Computed values

* Na2SnO3 (space group C2/c): HSE06 computed energy band gap 4.40 eV; vs observed: band gap = 4.2 eV (powder, diffuse reflectance at room temperature)
* B3BaC2N (space group Cmcm): HSE06 computed energy band gap 0.00 eV
* GaInN4Zn3 (space group P6_3mc): r²SCAN computed energy band gap 0.00 eV
* IrLiNdO6Pb (space group P2_1): r²SCAN (remark: 4f levels left out) computed energy band gap 0.71 eV
* Cr3Ni3Pd (space group P4/mmm): r²SCAN computed energy band gap 0.00 eV
* BaCoO2 (space group I-42d): HSE06 computed energy band gap 3.59 eV
* BNiSb2 (space group C2/m), non-spin-polarized: r2SCAN+rVV10 computed energy band gap 0.00 eV
* Fe3GaO6 (space group R32): r2SCAN+U computed energy band gap 2.41 eV
* AlO6SbSi (space group P312): r2SCAN+rVV10 computed energy band gap 2.97 eV
* scheelite-type GeO4Zr: G0W0 with spin-orbit coupling computed energy band gap 6.33 eV
* IrO6Sc2 (space group P321): HSE06 computed energy band gap 1.96 eV
* MnNb8S8Ta7 (space group P4mm): r2SCAN+rVV10 computed energy band gap 0.00 eV
* BeMgSi (space group F-43m): HSE06 computed energy band gap 0.00 eV
* BiNpO6Pa (space group P3m1): HSE06 computed energy band gap 3.06 eV
* BeCd2HgTe4 (space group P2_1): r2SCAN+rVV10 computed energy band gap 1.00 eV
* Al2Ge2O7 (space group P2/m): HSE06 computed energy band gap 4.51 eV